With PBEsol, we obtain for CdMg5O6 in Cmmm (external pressure of 5 GPa) a computed smallest direct gap of 3.569 eV.

With PBE, we obtain for IrMn3P in P-4m2 an energy of formation of 0.15 eV/atom.

With PET-OMAD-S (machine-learned potential), we obtain for GeN8Si2Sn3 in Pm (-1.5% equibiaxial strain in (001)) an energy relative to the unstrained cell of 4.569 meV/atom and a mean in-plane stress, positive in tension of -3.676 GPa.

Calculations on Bi2Sc4SeTe8 in Cm with r2SCAN+rVV10 (remark: doubtful) yield a mean electron mass of 0.59 m_e.

Calculations on Al2MgO6Sn in R32 (external pressure of 4 GPa) with r2SCAN yield a lattice constant a of 5.062 Å, a lattice constant c of 12.62 Å, a density of 5.213 g/cm³, a mean distance to the nearest neighbour of 1.896 Å, a shortest distance from Al to its first shell of neighbours of 1.851 Å and a longest distance from Al to its first shell of neighbours of 1.924 Å.

With revPBE, we obtain for ReW3 in Pm-3n a volume of 16.2 Å³/atom.

With PW91, we obtain for Ba2MoO6Zr in Fm-3m a computed band gap of 0.00 eV.

With PET-MAD-S 1.6 (machine-learned potential), we obtain for C2SiZr in Cm ([001] axis strained uniaxially by -3%) an energy relative to the unstrained cell of 12.21 meV/atom and a uniaxial stress, positive in tension of -10.51 GPa.

With PBE+D3(BJ), we obtain for Te2Zr in P-3m1 a density of 6.756 g/cm³, a mean distance to the nearest neighbour of 2.887 Å, a lattice constant a of 3.877 Å, a lattice constant c of 6.541 Å and a mean distance from the Zr site to its 6 nearest neighbours of 2.887 Å. In the lab, Te2Zr (P-3m1) shows a density of 6.38 g/cm³ and a = 3.95, c = 6.63 Å (octahedral, metal-rich sample).

With PBEsol, we obtain for CdO3Zn2 in C2 (using the MgZn2O3 cell parameters) a mean distance to the nearest neighbour of 1.940 Å and a mean distance from the Cd site to its 4 nearest neighbours of 2.124 Å.

With PBE, we obtain for Sb2Se3Y4 in P-43m an energy of formation of -1.00 eV/atom.

Calculations on SZn in P3m1 with LDA yield a mean electron mass of 0.17 m_e. As measured, SZn (hexagonal (C6v)) has an electron mass of 0.28 m_e (single crystal).

Calculations on Cu2GaInO4 in P-3m1 with MACE-MPA-0 (machine-learned potential) yield a lowest optical phonon at the zone centre (negative if imaginary) of 44.71 cm⁻¹.

With PBEsol, we obtain for Al2CuRu in P4/mmm (-1% equibiaxial strain in (100)) a lowest optical phonon at the zone centre (negative if imaginary) of 149.5 cm⁻¹.

With PBE+D3(BJ), we obtain for ordered In1.5Al0.5O3 in R3 a computed smallest direct gap of 1.678 eV.

With PBE, we obtain for GaIn2P3 in P3m1 (+2% equibiaxial strain in (0001)) a computed band gap of 0.34 eV.

Calculations on NiAs-type STi with vdW-DF-C09 (remark: without LO-TO splitting) yield a top optical phonon of 359 cm-1.

Calculations on Co3NiRu in I4mm with PET-OMat-S (machine-learned potential) yield a volume of 11.6 Å³/atom.

With SevenNet-l3i5 (machine-learned potential), we obtain for Bi2FeO6Sc in R3 an elastic constant C44 of 43.64 GPa, a Poisson's ratio (Hill average) of 0.308, a longitudinal speed of sound in a polycrystal of 4.657 km/s, a transverse speed of sound in a polycrystal of 2.454 km/s and an elastic Debye temperature of 343.4 K.

Calculations on CdMg2O5Zn2 in R3m with r2SCAN yield a volume of 12.7 Å³/atom.

Calculations on ordered InSb0.5As0.5 in P-4m2 with PBE0 yield a computed smallest direct gap of 0.745 eV. In the lab, InSb0.5As0.5 (alloy, zinc blende, F-43m) shows a band gap of 0.11 eV (film, 5 K, magneto-infrared transmission).

Calculations on AlLa2LuO6 in Pm with PBEsol yield a density of 6.091 g/cm³, a mean distance to the nearest neighbour of 2.021 Å, a lattice constant a of 5.956 Å, a lattice constant b of 3.906 Å, a lattice constant c of 7.139 Å and a β of the conventional cell of 109.1 °.

Calculations on rock-salt GaP in Fm-3m with PBE yield an energy of formation of -0.02 eV/atom. In the lab, GaP (F-43m) shows a formation enthalpy of -24 kcal/mol (298 K).

With PBEsol, we obtain for Pb2ZrTiO6 in Pmm2 a lattice constant a of 4.008 Å, a lattice constant b of 7.934 Å, a lattice constant c of 4.273 Å, a density of 7.938 g/cm³, a mean distance to the nearest neighbour of 2.033 Å and a shortest distance from Pb to another atom of 2.469 Å.

Calculations on Pd with PBE yield a bulk modulus of 172 GPa. Measurements on Pd (Fm-3m) find a bulk modulus of 193.06 GPa (cubic, 298 K).

Calculations on CGeSi2 in Cm (-2.4% equibiaxial strain in (010)) with PBE yield a volume of 14.8 Å³/atom.

With PET-MAD-S 1.6 (machine-learned potential), we obtain for Al5CuNbTi in P4/mmm (remark: without LO-TO splitting) a top optical phonon of 359 cm-1.

With PET-OMAD-S (machine-learned potential), we obtain for In3S3Sb in R3c (remark: without LO-TO splitting) a top optical phonon of 302 cm-1.

Calculations on GaAl3 in Cmmm with PBEsol yield a density of 3.818 g/cm³, a mean distance to the nearest neighbour of 2.830 Å, a lattice constant a of 5.660 Å, a lattice constant b of 7.930 Å, a lattice constant c of 2.920 Å and a mean distance from the Ga site to its 12 nearest neighbours of 2.852 Å.

With PET-OMat-S (machine-learned potential), we obtain for Co7Ge2Si2 in P3m1 (+2% equibiaxial strain in (10-10)) a volume of 12.2 Å³/atom.

Calculations on LaY in R3m with PET-OMAD-S (machine-learned potential) yield a volume of 32.6 Å³/atom.

Calculations on HgZn2SeTe2 in P3m1 (-3.6% biaxial strain in the (0001) plane) with PET-OMat-S (machine-learned potential) yield a lowest optical phonon at the zone centre (negative if imaginary) of 21.65 cm⁻¹.